First-principles data

DFT-PBEsol predicts that Zr4InAl (space group P-6m2) has a lowest zone-center optical phonon frequency (negative if imaginary) of 76.71 cm-1. PET-MAD-S 1.6 (machine-learned potential) gives Ga5C3N (space group P6_3mc) a lowest zone-center optical phonon frequency (negative if imaginary) of 51.31 cm-1. DFT-PBEsol predicts that Ti6Al3C2N (space group Cm) (biaxially strained by +2.4% in the (010) plane) has a lowest zone-center optical phonon frequency (negative if imaginary) of 152.5 cm-1. hybrid DFT (HSE06) gives NbMoN (space group P4/nmm) (-2% biaxial strain in the (001) plane) a lowest zone-center optical phonon frequency (negative if imaginary) of 151.4 cm-1. hybrid DFT (HSE06) predicts that ordered W0.5Mo0.5Rh (space group Pmmm) has a lowest zone-center optical phonon frequency (negative if imaginary) of 115.6 cm-1. SG4 predicts that CaMgZn2In (space group I-4m2) has a lowest zone-center optical phonon frequency (negative if imaginary) of 95.09 cm-1. DFT-PBEsol predicts that MgCu2SiSe3Te (space group Cm) has a lowest zone-center optical phonon frequency (negative if imaginary) of 48.09 cm-1. DFT-PBEsol predicts that TaVGa (space group Imma) ((100)-plane biaxial strain: +1%, cell clamped out of plane) has a lowest zone-center optical phonon frequency (negative if imaginary) of 102.5 cm-1. hybrid DFT (HSE06) gives Mg2ZnCd3Se3Te3 (space group Cm) a lowest zone-center optical phonon frequency (negative if imaginary) of 41.77 cm-1. DFT (r2SCAN) gives AlBN2 (space group P3m1) (biaxially strained by +1% in the (0001) plane) a lowest zone-center optical phonon frequency (negative if imaginary) of 317.5 cm-1. DFT-PBEsol gives CdHg2ZnS4 (space group P3m1) a lowest zone-center optical phonon frequency (negative if imaginary) of 22.24 cm-1, an average lattice thermal conductivity at room temperature of 1.712 W/mK, a κph(300 K) perpendicular to the c axis of 1.958 W/mK and an average κL at room temperature (isotopically pure) of 1.731 W/mK. Stillinger-Weber (force field) predicts that Hg4Zn2S3Se3 (space group P3m1) (biaxially strained by -2.25% in the (0001) plane) has a lowest zone-center optical phonon frequency (negative if imaginary) of 26.82 cm-1. hybrid DFT (HSE06) gives Co3Ni (space group Pm-3m) (at 6 GPa) a lowest zone-center optical phonon frequency (negative if imaginary) of 201.7 cm-1. DFT (r2SCAN) gives L12 TiPd3 (uniaxial [111] strain of +3%) a lowest zone-center optical phonon frequency (negative if imaginary) of 110.2 cm-1. DFT (r2SCAN) gives AgZn2InS4 (space group I-42m) a lowest zone-center optical phonon frequency (negative if imaginary) of 55.61 cm-1. DFT-PBEsol predicts that Pb3ZnSTe2Se (space group Pm) (uniaxial strain ∥ [001]: +2.4%, transverse dimensions constant) has a lowest zone-center optical phonon frequency (negative if imaginary) of 31.83 cm-1. DFT (r2SCAN) predicts that Ti2CuIn (space group P4/mmm) has a lowest zone-center optical phonon frequency (negative if imaginary) of 119.1 cm-1. MACE-MPA-0 (machine-learned potential) predicts that Ni5Ge (space group Cmmm) (at the lattice parameters of Ni5Si) has a lowest zone-center optical phonon frequency (negative if imaginary) of 158.0 cm-1. r2SCAN+D3(BJ) gives rock salt burnt lime (space group Fm-3m) (uniaxial [110] strain of -0.8%) a lowest zone-center optical phonon frequency (negative if imaginary) of 288.4 cm-1, an average ε∞ of 3.532 and a long-wavelength index of refraction (isotropic average) of 1.879. In experiments on unstrained CaO (Fm-3m), the refractive index is 1.837 (at 600 nm). In experiments on unstrained CaO (rock-salt, Fm-3m), the electronic permittivity is 3.3. MACE-MPA-0 (machine-learned potential) gives Sc2Ru4ZnGa (space group P4/mmm) a lowest zone-center optical phonon frequency (negative if imaginary) of -44.57 cm-1. PET-OMat-S (machine-learned potential) gives Be2SnSiAs4 (space group I-4) (biaxially strained by -1.6% in the (110) plane) a lowest zone-center optical phonon frequency (negative if imaginary) of 92.27 cm-1. PET-OMat-S (machine-learned potential) gives ordered Ta0.6Nb0.4 (space group R-3m) (at the lattice parameters of Ta3Mo2) a lowest zone-center optical phonon frequency (negative if imaginary) of 114.2 cm-1. DFT-PBEsol gives rutile-type ruthenia (biaxially strained by +3% in the (110) plane) a lowest zone-center optical phonon frequency (negative if imaginary) of 173.6 cm-1. optPBE-vdW gives BaNi2P2 (space group I4/mmm) a lowest zone-center optical phonon frequency (negative if imaginary) of 93.67 cm-1. DFT (LDA) gives Sc3GeO (space group Pm-3m) a lowest zone-center optical phonon frequency (negative if imaginary) of 140.1 cm-1. SOGGA predicts that Mg3Er (space group Fm-3m) has a lowest zone-center optical phonon frequency (negative if imaginary) of 158.3 cm-1. DFT-PBEsol predicts that HgPdAu6 (space group I4/mmm) has a lowest zone-center optical phonon frequency (negative if imaginary) of 53.11 cm-1. SevenNet-0 (machine-learned potential) gives IrCu3 (space group Pm-3m) a lowest zone-center optical phonon frequency (negative if imaginary) of 129.1 cm-1. MACE-MPA-0 (machine-learned potential) gives KGaSiS4 (space group I-4) a lowest zone-center optical phonon frequency (negative if imaginary) of 73.59 cm-1. PET-OMat-S (machine-learned potential) gives Ti2In (space group Cmcm) ((001)-plane biaxial strain: -2.25%, cell clamped out of plane) a lowest zone-center optical phonon frequency (negative if imaginary) of 11.08 cm-1. DFT (r2SCAN) predicts that Y2CuAg (space group Amm2) has a lowest zone-center optical phonon frequency (negative if imaginary) of 97.52 cm-1. DFT-PBEsol gives SrAg2PbS4 (space group I-42m) (uniaxial [100] strain of -0.75%) a lowest zone-center optical phonon frequency (negative if imaginary) of 52.07 cm-1.